Computed values

Task: estimate the r2SCAN result for Cs4CaHg3F12 in Im-3m.
Answer: volume 19.1 A^3/atom

As measured, ZrCo (Pm-3m) has a volume of 16.09 Å³/atom (diffraction).
Task: estimate the r2SCAN result for ZrCo (zirconium cobalt) in Pnma.
Answer: volume 16.3 A^3/atom

Q: What does r2SCAN give for Ni8Sn2Sb in Immm?
A: The volume is 13.4 A^3/atom.

Q: What does r2SCAN give for NaCuMg2F8 in Cmmm?
A: The volume is 11.4 A^3/atom.

Q: What does r2SCAN give for Ba2CaF8 in C2/m?
A: The volume is 16.4 A^3/atom.

Task: estimate the r2SCAN result for Pb2BiSbO8 in Cmmm.
Answer: volume 14.1 A^3/atom

Task: estimate the r2SCAN result for Yb2CuGe4O12 in P-1.
Answer: volume 12.9 A^3/atom

Task: estimate the r2SCAN result for Hf2Ta4Ge3C3 in C2/c.
Answer: volume 14.6 A^3/atom

Task: estimate the r2SCAN result for CrMnP in P-62m.
Answer: volume 13.1 A^3/atom

Q: What does r2SCAN+rVV10 give for CsK2OI in P4/mmm?
A: The volume is 32.9 A^3/atom.

Q: What does r2SCAN+U give for Ce3PuO4Cl4 in P4mm?
A: The volume is 18.9 A^3/atom.

Task: estimate the r2SCAN result for MgCrIn5 in P4/mmm.
Answer: volume 23.8 A^3/atom